GFN1-xTB (tight binding) gives Nb8Fe [Fmmm] (at 4 GPa) a volume of 17 Å³/atom.
In experiments on Au (Fm-3m), the volume is 16.96 Å³/atom (diffraction). MS1 gives Au [Fm-3m] a volume of 17 Å³/atom.
PET-MAD-S 1.6 (machine-learned potential) gives MgHg2Zn3Te6 [Pmm2] (under an applied pressure of 2 GPa) a volume of 30 Å³/atom.
DFT-r2SCAN gives KTlInF7 [Immm] (Imm2 site ordering, fraction of unlike pairs = 100%) a volume of 16 Å³/atom.
PET-OMAD-S (machine-learned potential) predicts that BaLaCuS2Te [Cmcm] has a volume of 29 Å³/atom.
CHGNet 0.3.0 (machine-learned potential) predicts that Fe2CoMn3 [P2/m] (-0.5% equibiaxial strain in (010)) has a volume of 11 Å³/atom.
DFT-r2SCAN predicts that TaVIr2 [I4mm] has a volume of 15 Å³/atom.
DFT-PBEsol predicts that Hg2Cd2S3Te [P4mm] has a volume of 23 Å³/atom.
rVV10 predicts that C2H2N2O [Pnma] (under an applied pressure of 4 GPa) has a volume of 9 Å³/atom.
PET-OMat-S (machine-learned potential) predicts that MoCoSi [Pnma] has a volume of 13 Å³/atom.
In experiments on LiKSO4 (P63), the volume is 14.12 Å³/atom (diffraction). MACE-MPA-0 (machine-learned potential) gives LiKSO4 [I-4] a volume of 17 Å³/atom.
MACE-MPA-0 (machine-learned potential) gives Ti6CoPt [I4/mmm] (+1% equibiaxial strain in (001)) a volume of 16 Å³/atom.
DFT-HSE06 predicts that RbLiPbF6 [P312] has a volume of 18 Å³/atom.
DFT-HSE06 gives Ag2In3Bi [Fmm2] a volume of 24 Å³/atom.
When YCo3 (R-3m) is measured, the volume is 14.79 Å³/atom (diffraction). DFT-r2SCAN gives YCo3 [R-3m] a volume of 15 Å³/atom.
MACE-MPA-0 (machine-learned potential) predicts that CrRh3 [Pm-3m] (-1% equibiaxial strain in (001)) has a volume of 14 Å³/atom.
DFT-r2SCAN gives In4NP2As [Pm] a volume of 23 Å³/atom.
When Al (Fm-3m) at ambient pressure is measured, the volume is 16.41 Å³/atom (diffraction). PET-OMat-S (machine-learned potential) predicts that bcc Al (under an applied pressure of 5 GPa) has a volume of 16 Å³/atom.
In the lab, Ni (Fm-3m) shows a volume of 10.94 Å³/atom (293 K, diffraction). DFT-PBEsol gives Ni [Im-3m] a volume of 10 Å³/atom.
DFT-r2SCAN predicts that ordered Si0.75Ge0.25C [Amm2] (under an applied pressure of 6 GPa) has a volume of 11 Å³/atom.
DFT-r2SCAN gives AgCuInTe3 [Cm] a volume of 31 Å³/atom.
r²SCAN+D3(BJ) gives LuI3 [P6_3/m] a volume of 43 Å³/atom.
DFT-r2SCAN predicts that CdHg4Se2Te3 [C2/m] (under an applied pressure of 1.5 GPa) has a volume of 26 Å³/atom.
As measured, C6H16ClN (P31c) at ambient pressure has a volume of 8.60 Å³/atom (120 K, diffraction). CHGNet 0.3.0+D3(BJ) (machine-learned potential) predicts that C6H16ClN [P31c] (at 1 GPa) has a volume of 7 Å³/atom.